DFT results

Calculations on Ge3MoN4 (space group P-1, #2) with r²SCAN+rVV10 yield a volume per atom of 13.6 Å3/atom.
With r²SCAN+rVV10, we obtain for SiSb4 (space group P21/m, #11) a volume per atom of 29.0 Å3/atom.
With r²SCAN+rVV10, we obtain for PtY2P2S (space group Pmm2, #25) (NSP calculation) a volume per atom of 19.4 Å3/atom.
In the lab, Fe2O3 (R-3c) shows a volume of 10.04 Å³/atom (diffraction). With r²SCAN+U, we obtain for Fe2O3 (space group P-1) a volume per atom of 11.0 Å3/atom.
Calculations on Al14Pt9Sm2 (space group I4/mmm, #139) with PBEsol yield a volume per atom of 17.6 Å3/atom.
With r2SCAN, we obtain for Sn5In2V3 (space group Fmm2, #42) a volume per atom of 22.9 Å3/atom.
With r²SCAN+U, we obtain for Mo2Mg7O10 (space group C2/m, #12) a volume per atom of 10.3 Å3/atom.
Experiment gives AlBO3 (R-3c) a volume of 7.91 Å³/atom (diffraction). With r2SCAN, we obtain for AlBO3 (space group I-4m2, #119) a volume per atom of 7.3 Å3/atom.
With r²SCAN+rVV10, we obtain for ZrPt2Se4 (space group P63/mmc, #194) a volume per atom of 24.3 Å3/atom.
Calculations on FeHfNS2 (space group P-3m1) with r²SCAN+rVV10 yield a volume per atom of 17.3 Å3/atom.
With r2SCAN, we obtain for Mg3ZnO4 (space group Pm-3m) a volume per atom of 9.4 Å3/atom.
Calculations on W3Sc2N6 (space group Cm, #8) with r2SCAN yield a volume per atom of 11.0 Å3/atom.
Calculations on Sn3GaAs5 (space group P1, #1) with r²SCAN+rVV10 yield a volume per atom of 26.4 Å3/atom.
With r²SCAN+rVV10, we obtain for CoRhSbAs3 (space group P-1) (no spin) a volume per atom of 17.4 Å3/atom.
Calculations on MnTiH (space group Pmma, #51) with r2SCAN yield a volume per atom of 10.3 Å3/atom.
Calculations on Si3S4 (space group I-4m2, #119) with r²SCAN+rVV10 yield a volume per atom of 20.9 Å3/atom.
Calculations on WMn6O12 (space group R-3, #148) with HSE06 yield a volume per atom of 10.3 Å3/atom.
Calculations on MoNbCo2S6 (space group C2/m, #12) with r²SCAN+rVV10 yield a volume per atom of 16.2 Å3/atom.
With r2SCAN, we obtain for HfAg2GeO5 (space group C2/m, #12) (NSP calculation) a volume per atom of 13.5 Å3/atom.
Calculations on Ga5Co2Mn (space group R-3m, #166) with r2SCAN yield a volume per atom of 15.0 Å3/atom.
Calculations on GaCo2B (space group Amm2, #38) with r2SCAN yield a volume per atom of 10.0 Å3/atom.
Calculations on WIr2Te6 (space group P-1, #2) with r²SCAN+rVV10 yield a volume per atom of 25.4 Å3/atom.
Calculations on SrSeS2 (space group P-421m, #113) with r²SCAN+rVV10 yield a volume per atom of 22.9 Å3/atom.
Calculations on Mo2InN3 (space group P-6m2, #187) with r2SCAN yield a volume per atom of 11.9 Å3/atom.